Calculated properties

Within DFT-LDA, Sc₆Zn₅In in Cmmm is found to have a mean density of states in a window of roughly ±0.4 eV centred on E_F of 0.807 states/eV per atom. YScTe4 in C2 was studied in GGA-PBEsol, where its mean density of states in a window of roughly ±0.4 eV centred on E_F equals 0.367 states/eV per atom and its configurational energy (C2/c ordering taken as zero) equals -1.242 meV per atom. Within GGA-PBEsol, Mg₈Cu₅AuGe₂ in C2/m is found to have a mean density of states in a window of roughly ±0.4 eV centred on E_F of 0.285 states/eV per atom. Y6Fe4AgAu in I4/mmm was studied in GAM, where its mean density of states in a window of roughly ±0.4 eV centred on E_F equals 1.526 states/eV per atom, its spin polarization around the Fermi energy equals -50.68 % and its largest local spin magnetic moment μ_spin equals 2.879 μ_B. Measurements on FeGe2 (I4/mcm) find an ordered moment of 1.2 μB (for Fe). FeGe2 in P4/mmm (spins alternating (110) planes) was studied in r²SCAN, where its mean density of states in a window of roughly ±0.4 eV centred on E_F equals 0.535 states/eV per atom, its largest local spin magnetic moment μ_spin equals 2.072 μ_B and its ΔE relative to the FM-initialized calculation equals 11.33 meV per Fe atom. Fe2Pd6Au in Fmmm (spins ferromagnetic) was studied in r²SCAN, where its mean density of states in a window of roughly ±0.4 eV centred on E_F equals 0.626 states/eV per atom, its spin polarization around the Fermi energy equals -49.05 % and its largest local spin magnetic moment μ_spin equals 3.341 μ_B. Ta₂TiSi₃C₆ in P3m1 was studied in HSEsol (remark: doubtful: the average over energy may be far from the value at the Fermi level itself, and can even change the other way), where its mean density of states in a window of roughly ±0.4 eV centred on E_F equals 0.254 states/eV per atom. Hf₁₀Al₆N in P3̄1m was studied in GGA-PBEsol, where its mean density of states in a window of roughly ±0.4 eV centred on E_F equals 0.790 states/eV per atom. Within GFN1-xTB (tight binding), TaNb₂MoS₈ in Pmm2 (-0.5% uniaxial strain along [100]) (remark: doubtful: this method may have relaxed the cell to another structure than the given one) is found to have a mean density of states in a window of roughly ±0.4 eV centred on E_F of 0.704 states/eV per atom and an applied uniaxial stress (σ > 0 for tension) of -0.590 GPa. Within HSE, V₂Pt₂S₆TeSe in Cm (on the lattice of Nb2Pt2S6TeSe) (remark: doubtful: the cells may be in different spin or electronic states, so their differences needn't come from the stated change) is found to have a mean density of states in a window of roughly ±0.4 eV centred on E_F of 0.135 states/eV per atom, a spin polarization around the Fermi energy of 41.66 % and a largest local spin magnetic moment μ_spin of 1.248 μ_B. Within GGA-PBEsol, HfTi₂N₃ in C2/m is found to have a mean density of states in a window of roughly ±0.4 eV centred on E_F of 0.384 states/eV per atom. SrCa₃Ir₂Ag₂N₂ in Cmmm was studied in r²SCAN+SOC, where its mean density of states in a window of roughly ±0.4 eV centred on E_F equals 0.375 states/eV per atom and its configurational energy (Fmmm ordering taken as zero) equals -9.851 meV per atom. Within GGA-PBEsol, FeGaIn in Pmmm (spins alternating (001) planes) is found to have a mean density of states in a window of roughly ±0.4 eV centred on E_F of 0.734 states/eV per atom, a largest local spin magnetic moment μ_spin of 0.956 μ_B and a ΔE relative to the FM-initialized calculation of -6.58 meV per Fe atom. Within GGA-PBEsol, Pd₅Ag₂Cu₂Sn₃ in Imm2 (-1.2% uniaxial strain along [001]) is found to have a mean density of states in a window of roughly ±0.4 eV centred on E_F of 0.390 states/eV per atom, an E_strain of 0.295 meV per atom and an applied uniaxial stress (σ > 0 for tension) of -0.478 GPa. Within MS-B86bl, Fe₃N₂ in I4/mmm (no spin) is found to have a mean density of states in a window of roughly ±0.4 eV centred on E_F of 1.452 states/eV per atom and a ΔE relative to the FM-initialized calculation of 358.9 meV per Fe atom. Within HSE, MgCu₄P₂ in P4₂/mnm (remark: doubtful) is found to have a mean density of states in a window of roughly ±0.4 eV centred on E_F of 0.084 states/eV per atom. CsVSe₂ in C2/c (spins alternating (110) planes) was studied in DFT-LDA, where its mean density of states in a window of roughly ±0.4 eV centred on E_F equals 0.595 states/eV per atom and its largest local spin magnetic moment μ_spin equals 0.525 μ_B. Ni₄AgSe₈ in F4̄3m (+2.4% uniaxial strain along [111]) was studied in DFT-LDA, where its mean density of states in a window of roughly ±0.4 eV centred on E_F equals 0.624 states/eV per atom, its E_strain equals 2.062 meV per atom and its applied uniaxial stress (σ > 0 for tension) equals 1.362 GPa. Ti₃Se₄ in P6₃/m was studied in DFT-LDA, where its mean density of states in a window of roughly ±0.4 eV centred on E_F equals 0.562 states/eV per atom. HfGeSe₄ in I4₁/a was studied in MS2, where its mean density of states in a window of roughly ±0.4 eV centred on E_F equals 0.215 states/eV per atom. Within vdW-DF2, NiGaSi2O6 in R3 (R3 order with 50% unlike pairs) is found to have a mean density of states in a window of roughly ±0.4 eV centred on E_F of 0.185 states/eV per atom, a spin polarization around the Fermi energy of -44.06 % and a largest local spin magnetic moment μ_spin of 1.530 μ_B. Ag₃AsO₄ in P4̄3n (-2% biaxial strain in the (001) plane) was studied in r²SCAN-L, where its mean density of states in a window of roughly ±0.4 eV centred on E_F equals 0.277 states/eV per atom. Within DFT-LDA, Ga₅B₃N₇P in P3m1 is found to have a mean density of states in a window of roughly ±0.4 eV centred on E_F of 0.108 states/eV per atom. CoAlY in Pnma was studied in r²SCAN, where its mean density of states in a window of roughly ±0.4 eV centred on E_F equals 0.685 states/eV per atom.